Calculated properties

PtK<sub>2</sub>IBr<sub>3</sub> (space group Amm2, No. 38) by PBEsol → mean atomic volume 35 A^3/atom
AuGaTe<sub>2</sub> (gold gallium telluride) (space group I-42d, No. 122) by LDA → mean atomic volume 30 A^3/atom
ZrTiB (zirconium titanium boride) (space group Cm, No. 8) by HSE06 → mean atomic volume 15 A^3/atom
La4SSe5 (space group Immm) by PBEsol → mean atomic volume 30 A^3/atom
SrCa<sub>5</sub>Ni<sub>3</sub>Si<sub>9</sub> (strontium calcium nickel silicide) (space group Amm2, No. 38) by SevenNet-l3i5 (machine-learned potential) → mean atomic volume 20 A^3/atom
ScCu<sub>2</sub>Al<sub>3</sub> intermetallic (space group P6/mmm, No. 191) by PET-OMat-S (machine-learned potential) → mean atomic volume 16 A^3/atom
cobalt monoaluminide (space group P2<sub>1</sub>3, No. 198) by r²SCAN → mean atomic volume 12 A^3/atom
La3Ni2Ge2 (space group Immm) by r²SCAN → mean atomic volume 24 A^3/atom
Zr<sub>2</sub>Rh<sub>3</sub>Ni<sub>3</sub> intermetallic (space group Pmmm, No. 47) by PBEsol → mean atomic volume 14 A^3/atom
CdMgSTe (space group P4/mmm, No. 123) by r²SCAN → mean atomic volume 24 A^3/atom
NbRhAs2 (space group Pnma) by r2SCAN+SOC → mean atomic volume 16 A^3/atom
Co2Se3 (space group R-3c) by r²SCAN → mean atomic volume 17 A^3/atom
Ag4InSnSb2 (space group Pmm2) by PET-MAD-S 1.6 (machine-learned potential) → mean atomic volume 23 A^3/atom
Ga6AlBN4As4 (space group P1) by PBEsol (remark: doubtful: it relaxed to a cell whose proportions differ from the given one's by over 8%) → mean atomic volume 15 A^3/atom
NaAuC<sub>2</sub> (sodium gold carbide) (space group P4/mmm, No. 123) by LDA → mean atomic volume 17 A^3/atom
LiTl<sub>2</sub>TiCl<sub>6</sub> (lithium thallium titanium chloride) (space group P-3m1, No. 164) by r²SCAN → mean atomic volume 25 A^3/atom
BaPdCuSi (space group R3m) by PBEsol → mean atomic volume 22 A^3/atom
NaAlPb<sub>2</sub>O<sub>6</sub> (sodium aluminum lead oxide) (space group R3, No. 146) by SevenNet-0 (machine-learned potential) → mean atomic volume 13 A^3/atom
Ba<sub>2</sub>Nb<sub>2</sub>O<sub>7</sub> (barium niobium oxide) (space group C2/m, No. 12) by r²SCAN → mean atomic volume 20 A^3/atom
Be<sub>2</sub>Hf intermetallic (space group P6/mmm, No. 191) by PET-OMAD-S (machine-learned potential) → mean atomic volume 13 A^3/atom
manganese(II) titanate (space group Pnma, No. 62) by rigid-ion Morse (force field) (remark: not the ground state) → mean atomic volume 11 A^3/atom [measured: MnTiO3 (R-3): volume 10.89 Å³/atom (diffraction)]
Mg5STeSe3 (space group Cm) by PBEsol → mean atomic volume 27 A^3/atom
ScZr<sub>4</sub>Ru<sub>5</sub> intermetallic (space group P4/mmm, No. 123) by PBEsol → mean atomic volume 17 A^3/atom
Ga<sub>4</sub>Se<sub>3</sub>S (space group Pmc2<sub>1</sub>, No. 26) by rVV10 → mean atomic volume 25 A^3/atom
FePd<sub>4</sub>Co<sub>4</sub> intermetallic (space group C2/m, No. 12) by EAM (force field) → mean atomic volume 13 A^3/atom
Mg<sub>5</sub>CdSe<sub>6</sub> (magnesium cadmium selenide) (space group C2/m, No. 12) by PBEsol → mean atomic volume 21 A^3/atom
TlHF2 (space group C2/m) by PBEsol → mean atomic volume 19 A^3/atom
DyTlSe<sub>2</sub> (dysprosium thallium selenide) (space group R-3m, No. 166) by PBEsol → mean atomic volume 28 A^3/atom
BeZnSe2 (space group Pmc21) by MACE-MPA-0 (machine-learned potential) → mean atomic volume 21 A^3/atom
PdSe<sub>6</sub>I<sub>2</sub> (space group P-1, No. 2) by r2SCAN+D3(BJ) → mean atomic volume 29 A^3/atom
La<sub>6</sub>AlSb<sub>2</sub> (lanthanum aluminum antimonide) (space group P-62m, No. 189) by PET-OMAD-S (machine-learned potential) → mean atomic volume 31 A^3/atom
Ac2SiBr2 (space group P-3m1) by rVV10 → mean atomic volume 36 A^3/atom